LDA predicts that InN₄ScY₂ in Pmm2, no. 25 (uniaxial strain ε = -2.4% along [001]) has a theoretical E_gap of 0.64 eV.
LDA gives Cd5STe4 in I-4 a theoretical E_gap of 0.63 eV.
BEEF-vdW gives GaIn₃P₃Sb in Pm, no. 6 a theoretical E_gap of 0.00 eV.
HSE06 gives AuCs₂NaO in P4/mmm, no. 123 a theoretical E_gap of 1.71 eV.
B3PW91 predicts that KNaP₂Zn₂ in P4mm, no. 99 (in the unit cell of RbNaZn₂P₂) has a theoretical E_gap of 1.56 eV.
PBEsol gives Pt₃Sc₂Zr in Immm, no. 71 a theoretical E_gap of 0.00 eV.
B3LYP gives Al₃GaN₄ in P-43m, no. 215 (-0.75% isotropic strain within the (111) plane) a theoretical E_gap of 5.28 eV. In the lab, Al0.75Ga0.25N (alloy, wurtzite, P63mc) shows a band gap of 5.25 eV (film, 300 K, deep-UV photoluminescence).
v2-sregTM gives Co₄HfNbSi₄ in Cmmm, no. 65 (uniaxial strain ε = +0.8% along [100]) a theoretical E_gap of 0.00 eV.
DD-r²SCANH predicts that Cl₆LiNa₂Rh in R3, no. 146 (uniaxial strain ε = +0.8% along [0001]) has a theoretical E_gap of 5.66 eV.
HSE06 predicts that CdSnGe2P4 in I-4 has a theoretical E_gap of 0.00 eV.
HSE06 predicts that Ga₄PSb₃ in P-43m, no. 215 (uniaxial strain ε = -1.5% along [111]) has a theoretical E_gap of 0.47 eV.
mTASK predicts that B₈NbV in C2/m, no. 12 (at a pressure of 6 GPa) has a theoretical E_gap of 0.00 eV.